{"compound": "ZrGeO4 (zirconium orthogermanate)", "space_group": "I41/amd, #141", "method": "rigid-ion Morse (force field)", "frequency of the lowest Γ-point optical mode (negative values denote imaginary frequencies) [cm⁻¹]": 121.7}
{"compound": "AlCo3", "space_group": "Fm-3m, #225", "method": "LDA", "frequency of the lowest Γ-point optical mode (negative values denote imaginary frequencies) [cm⁻¹]": 237.9}
{"compound": "GaLaSe2", "space_group": "R-3m, #166", "method": "r²SCAN", "frequency of the lowest Γ-point optical mode (negative values denote imaginary frequencies) [cm⁻¹]": 31.29}
{"compound": "Cs2KRbAu2P2", "space_group": "Pm", "system": "at 8 GPa", "method": "GGA-PBEsol", "frequency of the lowest Γ-point optical mode (negative values denote imaginary frequencies) [cm⁻¹]": 50.17}
{"compound": "PtNb", "space_group": "P4/mmm, #123", "method": "BEEF-vdW", "frequency of the lowest Γ-point optical mode (negative values denote imaginary frequencies) [cm⁻¹]": 135.4}
{"compound": "CdSrBaAs2", "space_group": "Cmc21, #36", "method": "PET-OMAD-S+D3(BJ) (machine-learned potential)", "frequency of the lowest Γ-point optical mode (negative values denote imaginary frequencies) [cm⁻¹]": 63.02, "Tr(κL)/3 at 300 K [W/(m·K)]": 1.857, "direction-averaged lattice contribution to the thermal conductivity at 300 K with every element isotopically pure [W/(m·K)]": 1.863}
{"compound": "wurtzite boron monophosphide", "system": "+2% uniaxial strain along [11-20]", "expt.": "unstrained BP (F-43m): thermal conductivity 350 W/(m K) (300 K), thermal conductivity 490 W/(m K); unstrained BP (zincblende, F-43m): thermal conductivity 4.6 W/(cm K)", "method": "GGA-PBEsol", "frequency of the lowest Γ-point optical mode (negative values denote imaginary frequencies) [cm⁻¹]": 207.6, "Tr(κL)/3 at 300 K [W/(m·K)]": 382.4, "phonon thermal conductivity perpendicular to the c-axis at 300 K [W/(m·K)]": 401.9, "lattice thermal conductivity κL along c at 300 K [W/(m·K)]": 343.4, "direction-averaged lattice contribution to the thermal conductivity at 300 K with every element isotopically pure [W/(m·K)]": 413.7}
{"compound": "PdLuBa2O6", "space_group": "Fm-3m, #225", "method": "GGA-PBEsol", "frequency of the lowest Γ-point optical mode (negative values denote imaginary frequencies) [cm⁻¹]": 80.97}
{"compound": "Al5CoW", "space_group": "P4/mmm, #123", "method": "HSE06", "frequency of the lowest Γ-point optical mode (negative values denote imaginary frequencies) [cm⁻¹]": 131.9}
{"compound": "ZnIn2Se4 (zinc indium selenide)", "space_group": "P-42m, #111", "system": "+2% biaxial strain in the (001) plane, other dimensions held", "method": "r²SCAN", "frequency of the lowest Γ-point optical mode (negative values denote imaginary frequencies) [cm⁻¹]": 57.23}
{"compound": "NbMo2", "space_group": "Cmcm", "method": "GGA-PBEsol", "frequency of the lowest Γ-point optical mode (negative values denote imaginary frequencies) [cm⁻¹]": 143.4}
{"compound": "BaAu2Zn2", "space_group": "I4/mmm", "method": "SOGGA", "frequency of the lowest Γ-point optical mode (negative values denote imaginary frequencies) [cm⁻¹]": 51.79}
{"compound": "Mn3Mg3Se4Te2", "space_group": "P3m1, #156", "method": "GGA-PBEsol", "remark": "not the ground state", "frequency of the lowest Γ-point optical mode (negative values denote imaginary frequencies) [cm⁻¹]": 20.90}
{"compound": "CdCu2SiS2Te2", "space_group": "C2, #5", "system": "-1% uniaxial strain along [001]", "method": "PET-OMat-S (machine-learned potential)", "frequency of the lowest Γ-point optical mode (negative values denote imaginary frequencies) [cm⁻¹]": 48.66}
{"compound": "Al4Cu3Rh", "space_group": "P4/mmm, #123", "method": "MACE-MPA-0 (machine-learned potential)", "frequency of the lowest Γ-point optical mode (negative values denote imaginary frequencies) [cm⁻¹]": 84.45}
{"compound": "SnSeTe", "space_group": "P63mc, #186", "system": "on the lattice of TiSeTe", "method": "r²SCAN+rVV10", "frequency of the lowest Γ-point optical mode (negative values denote imaginary frequencies) [cm⁻¹]": 19.12}
{"compound": "Sn4SSeTe2", "space_group": "R-3m", "system": "on the lattice of Pb4SSeTe2", "method": "GGA-PBEsol", "frequency of the lowest Γ-point optical mode (negative values denote imaginary frequencies) [cm⁻¹]": -63.03}
{"compound": "V3B4", "space_group": "Immm, #71", "system": "+1% uniaxial strain along [100]", "method": "GGA-PBEsol", "frequency of the lowest Γ-point optical mode (negative values denote imaginary frequencies) [cm⁻¹]": 251.8}
{"compound": "Sn2BaTe3", "space_group": "P-3m1, #164", "method": "PET-OMAD-S (machine-learned potential)", "frequency of the lowest Γ-point optical mode (negative values denote imaginary frequencies) [cm⁻¹]": 39.57}
{"compound": "Zn4BeSe5", "space_group": "I-4m2, #119", "method": "PET-MAD-S 1.6 (machine-learned potential)", "frequency of the lowest Γ-point optical mode (negative values denote imaginary frequencies) [cm⁻¹]": 57.48, "Tr(κL)/3 at 300 K [W/(m·K)]": 15.10, "phonon thermal conductivity perpendicular to the c-axis at 300 K [W/(m·K)]": 17.14, "direction-averaged lattice contribution to the thermal conductivity at 300 K with every element isotopically pure [W/(m·K)]": 15.93}
{"compound": "LiCsS", "space_group": "P-6m2, #187", "method": "MACE-MPA-0 (machine-learned potential)", "frequency of the lowest Γ-point optical mode (negative values denote imaginary frequencies) [cm⁻¹]": 85.12}
{"compound": "InCoPt2", "space_group": "P4/mmm, #123", "system": "on the lattice of Pt2AuIn", "method": "GGA-PBEsol", "frequency of the lowest Γ-point optical mode (negative values denote imaginary frequencies) [cm⁻¹]": 66.59}
{"compound": "GaYH6", "space_group": "R-3m, #166", "method": "rVV10", "frequency of the lowest Γ-point optical mode (negative values denote imaginary frequencies) [cm⁻¹]": -473.4}
{"compound": "ZrCuGe", "space_group": "I4/mmm, #139", "method": "PET-OMat-S (machine-learned potential)", "frequency of the lowest Γ-point optical mode (negative values denote imaginary frequencies) [cm⁻¹]": 100.0}
{"compound": "Al2CuNiPt2Ti2", "space_group": "P-4m2, #115", "system": "at 10 GPa", "method": "r²SCAN", "frequency of the lowest Γ-point optical mode (negative values denote imaginary frequencies) [cm⁻¹]": 43.31}
{"compound": "NiSr2O3", "space_group": "Immm, #71", "method": "GGA-PBEsol", "frequency of the lowest Γ-point optical mode (negative values denote imaginary frequencies) [cm⁻¹]": 124.2}
{"compound": "Au3RhHf2", "space_group": "P4mm, #99", "system": "+1% uniaxial strain along [110]", "method": "r²SCAN", "frequency of the lowest Γ-point optical mode (negative values denote imaginary frequencies) [cm⁻¹]": 64.90}
{"compound": "GaK2F5", "space_group": "P4/mmm, #123", "method": "GGA-PBEsol", "frequency of the lowest Γ-point optical mode (negative values denote imaginary frequencies) [cm⁻¹]": 52.92, "⟨ε∞⟩": 1.956, "static refractive index n(0) averaged over directions": 1.399, "birefringence (ne − no)": 0.033}
{"compound": "ZrNi2Zn3", "space_group": "P6/mmm", "method": "SOGGA", "frequency of the lowest Γ-point optical mode (negative values denote imaginary frequencies) [cm⁻¹]": 21.35}
{"compound": "Al3In2As2Sb3", "space_group": "R3m, #160", "system": "-3% biaxial strain in the (0001) plane", "method": "GGA-PBEsol", "frequency of the lowest Γ-point optical mode (negative values denote imaginary frequencies) [cm⁻¹]": 31.68}
{"compound": "SrNiSeO6", "space_group": "P312", "system": "at 2 GPa", "method": "LDA", "frequency of the lowest Γ-point optical mode (negative values denote imaginary frequencies) [cm⁻¹]": 137.6}
{"compound": "La6InAgZn4", "space_group": "I4/mmm", "system": "+1.2% uniaxial strain along [001]", "method": "PET-OMat-S (machine-learned potential)", "frequency of the lowest Γ-point optical mode (negative values denote imaginary frequencies) [cm⁻¹]": 26.65}